Boltzmann equation in the hybrid HSE06+D3 run on rhombohedral Br₆HfNi in R3, temperature: 300 finished: mean phonon Γ/ω (HSE06, 300 K) = 2.7 %, relative coherence contribution to the lattice thermal conductivity at 300 K (BTE, HSE06) = 6.42 %
r2SCAN run on cubic Laves phase CaRh₂ (remark: the magnetic order is undecided) finished: largest atomic magnetic moment = 0.24 μB, magnetization = 0.10 T, magnitude of the spin polarization at the Fermi level = 35 %, energetic preference for ferromagnetism over the lowest-lying alternative ordering = 3 meV per magnetic atom
r2SCAN run on cubic Au₇Rh in Fm-3m finished: density = 18.07 g/cm3, energy relative to the most stable decomposition products = 71 meV/atom, cohesive energy E_c = 3.60 eV atom⁻¹, density of states at the Fermi level = 0.59 per eV per atom
r2SCAN run on pyrochlore Nd₂O₇Sn₂ (remark: 4f moments left out) finished: magnetic moment = 0.00 μB/atom
r2SCAN+rVV10 run on orthorhombic OPb finished: κ_ph,a (300 K, r2SCAN BTE) = 1.37 W/(m·K), κ_ph(300 K) parallel to b from the Peierls–Boltzmann equation at the r²SCAN level = 3.42 W/(m·K), c-axis κ_lat at 300 K from first-principles Boltzmann transport (r²SCAN) = 6.84 W/(m·K), thermal-conductivity-weighted median phonon mean free path at 300 K from r2SCAN BTE calculations = 19.2 nm, directionally averaged lattice thermal conductivity κ_l at 300 K for a monoisotopic composition (Peierls–Boltzmann equation, r2SCAN) = 3.88 W/(m·K), τ_4ph⁻¹/τ_tot⁻¹ for heat-carrying modes (r2SCAN-BTE, T = 300 K) = 11.0 % [experiment: OPb (phase not stated): thermal conductivity 2.8 W/(m K) (298 K), thermal conductivity 2.77 W/(m K) (ceramic, 311 K, not fully dense, bulk density 7.98 g/cm3, high vacuum apparatus)]
r2SCAN+U run on Mg6VO8 in Fm-3m finished: formation energy from the elements = -2.92 eV atom⁻¹
Ziman's formula (on r2SCAN's electron-phonon coupling, with PBEsol's spin-orbit correction) run on orthorhombic HfNTi₂ in Cmmm finished: phonon-limited TCR at 300 K (r2SCAN, including any SOC correction) = 0.419 % per K
strained cells' stresses (r2SCAN+rVV10) run on AgZnInTe3 in Cm finished: longitudinal modulus used as AMSET input = 68 GPa
r2SCAN run on monoclinic AlCdLa in C2/m finished: magnetic moment = 0.00 μB/atom
r2SCANh run on rock-salt YN in Fm-3m finished: ε_∞ = 8.25, lowest zone-centre optical mode frequency = 202 cm-1, frequency of the highest optical mode at the Γ point (LO–TO splitting included) = 578 cm-1
the Boltzmann equation for a metal (on r2SCAN's electron-phonon coupling, with PBEsol's spin-orbit correction) run on tetragonal RhSb₅Zr₁₀ in I422 finished: electron mean free path λ at 300 K (r2SCAN, with any SOC correction) = 2.6 nm, resistivity due to phonon scattering at 300 K, calculated with the r2SCAN functional and any correction for spin-orbit interaction = 127.99 μΩ cm, electrical resistivity of a square nanowire 8 nm wide at 300 K (r2SCAN, with any SOC correction) = 68.0 μΩ cm, τ_Drude (300 K, r2SCAN, SOC-corrected where applicable) = 9.0 fs, maximum-to-minimum directional resistivity ratio = 5.37, phonon contribution to the resistivity at T = 300 K along the best-conducting axis = 58.55 μΩ cm
DD-RSH-CAM with spin-orbit coupling run on wurtz-kesterite Li₂S₄SnZn finished: calculated bandgap difference (lowest direct − fundamental, DD-RSH-CAM) = 0.00 eV
r2SCAN run on orthorhombic Ge₃SiZr₂ in Pmma finished: phonon contribution to the resistivity at T = 300 K along the best-conducting axis = 15.88 μΩ cm
r2SCAN run on Sc3Si5 in P-62m, (20-21) surface finished: γ_surf = 1.17 J m-2
Eliashberg theory (on r2SCAN's linear response, with PBEsol's spin-orbit correction) run on cubic Nb₃W in Fm-3m finished: Sommerfeld coefficient γ (r2SCAN, SOC-corrected where applicable) = 17.49 mJ/(mol K²), T_c (anisotropic Eliashberg, r2SCAN, any SOC correction included) = 5.7 K, electron-phonon coupling constant = 0.78, isotropic Eliashberg T_c = 5.5 K, relative spread of the superconducting gap over the Fermi surface (r2SCAN, with any SOC correction) = 31 %, defect-free London length λ_L calculated with r2SCAN, including the spin-orbit correction if any = 31 nm
r2SCAN run on Al2(SeO4)3 in R-3 finished: elastic shear modulus = 43 GPa, Young's modulus E = 103 GPa
r2SCAN+rVV10 run on rhombohedral Mg₂SeTe in R3m, (11-20) face finished: ionization energy = 5.98 eV
Boltzmann equation in the hybrid HSE06 run on triclinic Cd₂CuO₈P₂ in P-1 finished: off-diagonal share of the phonon thermal conductivity at 300 K calculated with HSE06 = 5.78 %, mean phonon Γ/ω (HSE06, 300 K) = 2.4 %
r2SCAN run on monoclinic AsGe₂Hg₂P₃ in C2 finished: density = 6.42 g/cm3, energy relative to the most stable decomposition products = 22 meV/atom, cohesive energy E_c = 2.72 eV atom⁻¹
r2SCAN's bands fitted to HSE06's (with spin-orbit coupling) run on rhombohedral LiNO₃ in R-3c finished: electronic band gap used (HSE06 hybrid functional, spin-orbit effects included) = 5.19 eV
r2SCAN+U run on monoclinic Ni₄O₈Sr in C2/m finished: elastic shear modulus = 49 GPa, Young's modulus E = 124 GPa
HSE06 run on monoclinic S₄SnTl₄ in P2₁/c finished: calculated band-gap energy = 2.49 eV [experiment: band gap 1.31 eV]
r2SCAN+rVV10 run on orthorhombic AsGeSe in Pnna finished: r2SCAN-BTE phonon thermal conductivity at 300 K, maximised over all directions = 5.25 W/(m·K)
r2SCAN run on ScGe2 in Cmcm, (101) surface finished: γ_surf = 1.10 J m-2
rev-vdW-DF2 run on monoclinic S₃Se₃Zr₂ in Pm finished: magnetic moment = 0.00 μB/atom
r2SCAN run on tetragonal CoPrSb₂ in P4/nmm finished: formation energy from the elements = -0.68 eV atom⁻¹
HSE06 run on cubic Cu₃S₄V in P-43m finished: calculated band-gap energy = 2.05 eV [experiment: band gap 1.55 eV (powder, optical spectroscopy)]
AMSET without the carriers' screening of phonons (r2SCAN's bands fitted to HSE06's, with spin-orbit coupling) run on orthorhombic AlGa₂N₃ in Cmc2₁, temperature: 600, bands: hse06, carriers: holes, doping: 19 finished: AMSET-predicted Seebeck coefficient α at n_h = 10¹⁹ cm⁻³ and T = 600 K = 483 uV/K, (S²σ)_max for hole doping (AMSET, T = 600 K) = 11.4 μW/(cm K²), p-type PF_max (AMSET, best axis, 600 K) = 12.0 μW/(cm K²), AMSET p-type PF_best/PF_worst at 600 K and the optimal doping for the best axis = 1.1, dimensionless figure of merit at 600 K, optimized over hole concentration, for an assumed phonon thermal conductivity = 0.50
HSE06 run on monoclinic Cu₂HgSSiTe₃ in Cm finished: calculated direct band gap = 0.91 eV, calculated SOC-corrected band gap = 0.68 eV
r2SCAN run on tetragonal CN₄Sc₅ in I4/m finished: magnetic moment = 0.00 μB/atom
the Boltzmann equation for a metal (on r2SCAN's electron-phonon coupling, with PBEsol's spin-orbit correction) run on rhombohedral Hf₂N₂Zr in R-3m finished: electron mean free path λ at 300 K (r2SCAN, with any SOC correction) = 6.4 nm, resistivity due to electron-phonon scattering at 300 K = 35.44 μΩ cm, electrical resistivity of a square nanowire 8 nm wide at 300 K (r2SCAN, with any SOC correction) = 40.8 μΩ cm, τ_Drude (300 K, r2SCAN, SOC-corrected where applicable) = 12.7 fs, ρ_max/ρ_min over directions (r2SCAN, SOC-corrected where applicable) = 1.91, r2SCAN electron-phonon resistivity at 300 K in the lowest-resistivity direction, including any SOC correction = 24.16 μΩ cm
HSE06 with spin-orbit coupling run on monoclinic In₂Se₅ in C2/m finished: difference between the direct and fundamental band gaps (HSE06+SOC) = 0.22 eV, decrease in the HSE06 bandgap on including SOC = 0.03 eV